First-principles data

* wurtzite indium(III) nitride (space group P6_3mc), (0001) biaxial strain, ε = -2.4%: PBEsol Debye temperature from elastic constants 367.6 K [lab value: unstrained InN (P63mc): Debye temperature 660 K (calorimetric, fit over narrow temperature range, heat capacity Debye fit)]
* PTO (space group P4mm), P = 8 GPa: PBEsol Debye temperature from elastic constants 448.6 K [lab value: PbTiO3 (P4mm) at ambient pressure: Debye temperature 337 K (polycrystal, calorimetric, specific heat)]
* NbTiCN (space group P3m1): r2SCAN Debye temperature from elastic constants 755.5 K
* W2CSi (space group P-6m2): PBEsol Debye temperature from elastic constants 516.2 K
* silicon dioxide (space group Cc): PBEsol Debye temperature from elastic constants 408.5 K [lab value: SiO2 (quartz, P3121): Debye temperature 570 K (298 K, from elastic constants, from room-temperature elastic constants)]
* L10 PdZn: PBE Debye temperature from elastic constants 305.7 K
* TiHfCAs (space group P4/mmm): PBEsol Debye temperature from elastic constants 465.2 K
* TaSiC2 (space group P-4m2): PBEsol Debye temperature from elastic constants 396.9 K
* Li2Zn2AsP (space group P-4m2), 1 + 1 superlattice: PBEsol Debye temperature from elastic constants 439.5 K
* HfZrCN (space group P3m1): PBEsol Debye temperature from elastic constants 563.0 K
* wurtzite boron nitride: PBEsol Debye temperature from elastic constants 1904 K [lab value: Debye temperature 1400 K (wurtzite, 300 K)]
* NbRuNiAl (space group P4mm): PBEsol Debye temperature from elastic constants 389.6 K
* GaAl2PN2 (space group Cm): PET-OMAD-S (machine-learned potential) Debye temperature from elastic constants 635.4 K
* lithium gallium sulfide (space group I-42d): PBEsol Debye temperature from elastic constants 331.4 K
* B3AlP4 (space group P3m1): PBEsol Debye temperature from elastic constants 776.5 K
* AuPd2In (space group P-3m1), same cell size and shape as AuAg2In: PBEsol Debye temperature from elastic constants 178.2 K
* gamma''-NbNi3: PBEsol Debye temperature from elastic constants 475.4 K
* TaNb (space group Pm-3m): PBE Debye temperature from elastic constants 255.8 K [lab value: Nb0.5Ta0.5 (alloy, Im-3m): Debye temperature 261 K]
* wurtzite AlN (space group P63mc), at 6 GPa: PBEsol Debye temperature from elastic constants 914.5 K [lab value: AlN (wurtzite, P63mc) at ambient pressure: Debye temperature 1150 K]
* hcp lithium metal (space group P6_3/mmc): PBE Debye temperature from elastic constants 346.5 K [lab value: Debye temperature 355 K (hcp, calorimetric)]
* ZrTaC2 (space group R-3m): PBEsol Debye temperature from elastic constants 641.5 K
* lanthanum scandate (space group P-6m2): PBEsol Debye temperature from elastic constants 378.8 K
* NiCuAl2 (space group P4/mmm): r2SCAN Debye temperature from elastic constants 513.2 K
* AlB2-type niobium diboride (space group P6/mmm): PBEsol Debye temperature from elastic constants 885.2 K [lab value: Debye temperature 606 K (calorimetric, low temperature, acoustic modes only convention, low-temperature heat capacity)]